First-principles data

At the r²SCAN level, InAl2P2Sb [P3m1] (biaxial ε_∥ = +3.6%, (0001) plane) shows a cell parameter a of 4.246 Å, a c-axis lattice parameter of 10.07 Å, a density ρ of 3.724 g/cm³, a mean nearest-neighbor separation of 2.504 Å, a shortest In–neighbor distance in the first coordination shell of 2.555 Å and a maximum distance from In to its first-shell neighbors of 2.726 Å.

At the r²SCAN level, CrAs2 (chromium diarsenide) [P-6m2] shows a cell parameter a of 3.353 Å, a c-axis lattice parameter of 5.283 Å, a density ρ of 6.517 g/cm³ and a mean nearest-neighbor separation of 2.400 Å.

According to r²SCAN, Al2PBi [I-42d] (-1.5% axial strain in the [001] direction) has a cell parameter a of 5.942 Å, a c-axis lattice parameter of 11.50 Å, a density ρ of 4.809 g/cm³, a mean nearest-neighbor separation of 2.475 Å, a shortest Bi–neighbor distance in the first coordination shell of 2.718 Å and a maximum distance from Bi to its first-shell neighbors of 2.718 Å.

According to r²SCAN, InGa3As2Sb2 [Amm2] (6 GPa) has a cell parameter a of 4.138 Å, a length of lattice vector b of 8.247 Å, a c-axis lattice parameter of 11.72 Å, a density ρ of 5.959 g/cm³, a mean nearest-neighbor separation of 2.482 Å and a shortest Ga–neighbor distance in the first coordination shell of 2.419 Å.

According to r²SCAN, CdZnTe2 [R3m] has a cell parameter a of 4.470 Å, a c-axis lattice parameter of 22.08 Å, a density ρ of 5.647 g/cm³, a mean nearest-neighbor separation of 2.697 Å and a shortest interatomic distance involving Cd of 2.798 Å.

According to r²SCAN, LaAuO3 [P21/m] has a cell parameter a of 3.971 Å, a length of lattice vector b of 6.595 Å, a c-axis lattice parameter of 6.221 Å, a density ρ of 8.086 g/cm³, a mean nearest-neighbor separation of 2.083 Å and an angle between the a and c axes of the conventional cell of 104.6 degrees.

At the HSE06 level, CsKMg2As2 [P4mm] shows a cell parameter a of 4.588 Å, a c-axis lattice parameter of 8.481 Å, a density ρ of 3.445 g/cm³, a mean nearest-neighbor separation of 2.998 Å and a mean nearest-neighbour (NN) distance of arsenic for a coordination number of 4 of 2.726 Å.

At the r²SCAN level, Li2TlAsS4 [I-42m] shows a cell parameter a of 6.620 Å, a c-axis lattice parameter of 8.238 Å, a density ρ of 3.877 g/cm³ and a mean nearest-neighbor separation of 2.388 Å.

At the HSE06+D3 level, AuBr3 [P-1] (at 4.5 GPa) shows a cell parameter a of 6.027 Å, a length of lattice vector b of 5.978 Å, a c-axis lattice parameter of 6.486 Å, a density ρ of 7.014 g/cm³, a mean nearest-neighbor separation of 2.411 Å and a shortest Au–neighbor distance in the first coordination shell of 2.396 Å.

At the r²SCAN level, YRhC2 [Amm2] (-2% axial strain in the [010] direction) shows a cell parameter a of 3.534 Å, a length of lattice vector b of 4.572 Å, a c-axis lattice parameter of 6.580 Å, a density ρ of 6.742 g/cm³, a mean nearest-neighbor separation of 1.854 Å and a shortest Rh–neighbor distance in the first coordination shell of 2.054 Å.

According to r²SCAN, HfZr2Cu [P4/mmm] (biaxial ε_∥ = -0.8%, (001) plane) has a cell parameter a of 3.146 Å, a c-axis lattice parameter of 8.021 Å, a density ρ of 8.880 g/cm³, a mean nearest-neighbor separation of 2.926 Å, a shortest Cu–neighbor distance in the first coordination shell of 2.853 Å and a maximum distance from Cu to its first-shell neighbors of 3.146 Å.

At the r²SCAN level, In3Al2AsSb4 [R3m] (at 1.5 GPa) shows a cell parameter a of 4.424 Å, a c-axis lattice parameter of 54.15 Å, a density ρ of 5.212 g/cm³, a mean nearest-neighbor separation of 2.659 Å, a shortest As–neighbor distance in the first coordination shell of 2.440 Å and a maximum distance from As to its first-shell neighbors of 2.679 Å.

According to r²SCAN, Ta8Al [I4/mmm] (-0.5% biaxial strain in the (001) plane) has a cell parameter a of 9.631 Å, a c-axis lattice parameter of 3.449 Å, a density ρ of 15.31 g/cm³, a mean nearest-neighbor separation of 2.834 Å, a shortest Al–neighbor distance in the first coordination shell of 2.832 Å and a maximum distance from Al to its first-shell neighbors of 2.832 Å.

At the r²SCAN level, L11 PtCu [R-3m] shows a cell parameter a of 2.716 Å, a c-axis lattice parameter of 12.79 Å, a density ρ of 15.77 g/cm³, a mean nearest-neighbor separation of 2.646 Å, a shortest Pt–neighbor distance in the first coordination shell of 2.646 Å and a maximum distance from Pt to its first-shell neighbors of 2.716 Å. Experimentally, it has a = 2.7, c = 12.9 Å (L1_1 (rhombohedral, ordered)). Experimentally, PtCu (rhombohedral mineral, R-3m) has a density of 15.63 g/cm³ (calculated from X-ray cell).

According to r²SCAN, Au3TaTe4 [P-43m] has a cell parameter a of 6.284 Å, a density ρ of 8.579 g/cm³ and a mean nearest-neighbor separation of 2.716 Å.

At the r²SCAN level, Sc3AlN4 [Pm-3m] shows a cell parameter a of 4.421 Å, a density ρ of 4.186 g/cm³, a mean nearest-neighbor separation of 2.211 Å, a shortest Sc–neighbor distance in the first coordination shell of 2.211 Å and a maximum distance from Sc to its first-shell neighbors of 2.211 Å.

At the r²SCAN level, W5Mo4 [I4/mmm] (at 5 GPa) shows a cell parameter a of 9.430 Å, a c-axis lattice parameter of 3.144 Å, a density ρ of 15.48 g/cm³, a mean nearest-neighbor separation of 2.721 Å, a shortest Mo–neighbor distance in the first coordination shell of 2.720 Å and a maximum distance from Mo to its first-shell neighbors of 2.724 Å.

At the HSE06 level, Mg2Cd3S3Se2 [R3m] (biaxial ε_∥ = +1.5%, (0001) plane) shows a cell parameter a of 4.233 Å, a c-axis lattice parameter of 50.65 Å, a density ρ of 4.056 g/cm³, a mean nearest-neighbor separation of 2.548 Å, a shortest Se–neighbor distance in the first coordination shell of 2.580 Å and a maximum distance from Se to its first-shell neighbors of 2.656 Å.

According to r²SCAN, SrCa2Au [P4mm] has a cell parameter a of 3.801 Å, a c-axis lattice parameter of 9.705 Å, a density ρ of 4.320 g/cm³ and a mean nearest-neighbor separation of 3.337 Å.

According to r²SCAN, MgZnSSe [Pmm2] has a cell parameter a of 3.982 Å, a length of lattice vector b of 4.016 Å, a c-axis lattice parameter of 5.678 Å, a density ρ of 3.671 g/cm³, a mean nearest-neighbor separation of 2.412 Å and a shortest Zn–neighbor distance in the first coordination shell of 2.374 Å.

According to r²SCAN, SnGeSeTe [R3m] (1.5 GPa) has a cell parameter a of 4.178 Å, a c-axis lattice parameter of 21.43 Å, a density ρ of 6.120 g/cm³, a mean nearest-neighbor separation of 2.822 Å, a shortest Ge–neighbor distance in the first coordination shell of 2.827 Å and a maximum distance from Ge to its first-shell neighbors of 3.080 Å.

According to r²SCAN, MnCuZn6 [P4/mmm] (biaxial ε_∥ = +1%, (001) plane) has a cell parameter a of 4.000 Å, a c-axis lattice parameter of 6.793 Å, a density ρ of 7.803 g/cm³, a mean nearest-neighbor separation of 2.608 Å, a shortest Zn–neighbor distance in the first coordination shell of 2.592 Å and a maximum distance from Zn to its first-shell neighbors of 2.829 Å.

According to r2SCAN+D3(BJ), BiS2 (bismuth disulfide) [C2/m] has a cell parameter a of 15.82 Å, a length of lattice vector b of 4.018 Å, a c-axis lattice parameter of 11.41 Å, a density ρ of 6.304 g/cm³, a mean nearest-neighbor separation of 2.434 Å and an angle between the a and c axes of the conventional cell of 127.5 degrees.

At the HSE06 level, CdZn3S3Te [P3m1] (1 GPa) shows a cell parameter a of 4.022 Å, a c-axis lattice parameter of 13.22 Å, a density ρ of 4.774 g/cm³, a mean nearest-neighbor separation of 2.404 Å, a shortest S–neighbor distance in the first coordination shell of 2.319 Å and a maximum distance from S to its first-shell neighbors of 2.534 Å.

According to rVV10, BiSb3S6 [Cm] (1.5 GPa) has a cell parameter a of 19.73 Å, a length of lattice vector b of 3.956 Å, a c-axis lattice parameter of 6.911 Å, a density ρ of 5.037 g/cm³, a mean nearest-neighbor separation of 2.688 Å and a shortest Bi–neighbor distance in the first coordination shell of 2.787 Å.

According to PBEsol, BaSrCuAs2 [Cmc21] has a cell parameter a of 4.329 Å, a length of lattice vector b of 16.53 Å, a c-axis lattice parameter of 7.544 Å, a density ρ of 5.393 g/cm³, a mean nearest-neighbor separation of 2.731 Å and a shortest Ba–neighbor distance in the first coordination shell of 3.136 Å.

At the r2SCAN+D3(BJ) level, AgNCO [Cmcm] (biaxial ε_∥ = +1.6%, (010) plane) shows a cell parameter a of 3.751 Å, a length of lattice vector b of 10.80 Å, a c-axis lattice parameter of 5.918 Å, a density ρ of 4.151 g/cm³, a mean nearest-neighbor separation of 1.434 Å and a shortest N–neighbor distance in the first coordination shell of 1.176 Å. Measurements on AgNCO (Cmcm) find a = 3.88, b = 10.752, c = 5.804 Å (crystal structure redetermination, on the paper's own axes). Measurements on unstrained AgNCO (orthorhombic, Cmcm) find a density of 4.107 g/cm³ (single crystal, X-ray density, X-ray diffraction).

At the HSE06+D3 level, ScInS3 [P21/m] (+1.5% uniaxial strain along [010]) shows a cell parameter a of 6.455 Å, a length of lattice vector b of 3.905 Å, a c-axis lattice parameter of 9.999 Å, a density ρ of 3.415 g/cm³, a mean nearest-neighbor separation of 2.461 Å and a shortest In–neighbor distance in the first coordination shell of 2.382 Å.

At the r²SCAN level, NiAs-type niobium(II) sulfide shows a cell parameter a of 3.298 Å, a c-axis lattice parameter of 6.628 Å, a density ρ of 6.647 g/cm³, a mean nearest-neighbor separation of 2.524 Å, a shortest S–neighbor distance in the first coordination shell of 2.524 Å and a maximum distance from S to its first-shell neighbors of 2.524 Å. In experiments on it, a = 3.32, c = 6.46 Å (NiAs type, with excess S, X-ray powder diffraction).

According to HSE06, VGeO4 [I-4] (-2% axial strain in the [001] direction) has a cell parameter a of 5.255 Å, a c-axis lattice parameter of 7.971 Å, a density ρ of 2.830 g/cm³, a mean nearest-neighbor separation of 1.748 Å, a shortest Ge–neighbor distance in the first coordination shell of 1.743 Å and a maximum distance from Ge to its first-shell neighbors of 1.743 Å.

According to r²SCAN, MgZn3O4 [P-43m] (8 GPa) has a cell parameter a of 4.484 Å, a density ρ of 5.238 g/cm³, a mean nearest-neighbor separation of 1.934 Å, a shortest O–neighbor distance in the first coordination shell of 1.925 Å, a maximum distance from O to its first-shell neighbors of 1.947 Å and a relative change in volume ΔV/V_0 of -4.821 %.

At the r²SCAN level, MgHgSi2P4 [I-4] shows a cell parameter a of 5.674 Å, a c-axis lattice parameter of 10.43 Å, a density ρ of 4.005 g/cm³ and a mean nearest-neighbor separation of 2.328 Å.